Calculated properties

chalcopyrite CGSe by SCAN => calculated least direct gap 0.44 eV [lab value: band gap = 1.63 eV]
BeTe (beryllium telluride) [F4̄3m, cubic] by r2SCAN meta-GGA => elastic constant C33 101 GPa, elastic constant C44 52.3 GPa, elastic constant C66 52.3 GPa
rock-salt TiC [Fm-3m] by optB88-vdW => energy of formation -0.94 eV per atom [lab value: formation enthalpy = -184.1 kJ/mol (298.15 K, oxygen bomb calorimetry)]
γ-tungstia by rev-vdW-DF2 => energy of formation -2.27 eV per atom [lab value: formation enthalpy = -200 kcal/mol, or -2.17 eV/atom]
Zn₂In₂S₅ [R3m, rhombohedral] by HSE06 hybrid DFT => lattice constant c 45.742 Å [lab value: a = 3.85, c = 46.27 Å (IIIa, 300 K)]
Pd2Al [Pnma] by rev-vdW-DF2 => energy of formation -0.83 eV per atom
cubic boron nitride by r²SCAN, at 300 K with vibrations => volume 6.0 Å³ per atom [lab value: volume = 5.91 Å³/atom (diffraction)]
K2SiO3 [P21/c] by optB86b-vdW => lattice constant a 6.264 Å, lattice constant b 12.746 Å, lattice constant c 15.732 Å, cell angle β 107.46 degrees
BaMnO₃ (barium manganese trioxide) [P6₃mc, hexagonal] by r²SCAN+rVV10 => cohesive energy 5.54 eV per atom
cubic perovskite caesium lead chloride by RPBE => lattice constant a 5.859 Å [lab value: a = 5.605 Å (diffraction)]
columbite nickel(II) niobate by HSE06+D3 (remark: D3 may have made this false) => volume 10.9 Å³ per atom [lab value: volume = 11.16 Å³/atom (diffraction)]
HgSO₄ (mercury(II) sulfate) [Pmn2₁, orthorhombic] by MS2 => lattice constant a 6.607 Å, lattice constant b 4.808 Å, lattice constant c 4.867 Å [lab value: a = 6.572, b = 4.778, c = 4.812 Å (diffraction, on the paper's own axes)]
La₄FeSb₂Se₁₀ [Pbcm, orthorhombic] by r²SCAN+rVV10 (remark: in its own antiferromagnetic order) => net moment 0.00 μB per atom
Tl₆SI₄ [P4/mnc, tetragonal] by LAK => volume 42.0 Å³ per atom [lab value: volume = 36.69 Å³/atom (293 K, diffraction)]
orthorhombic heptachromium tricarbide by MACE-MPA-0 (a learned potential that was trained on PBE), at its own relaxed structure and not DFT's => volume 9.3 Å³ per atom [lab value: volume = 9.63 Å³/atom (diffraction)]
B20 cobalt monosilicide by HSE06+D3 => volume 10.5 Å³ per atom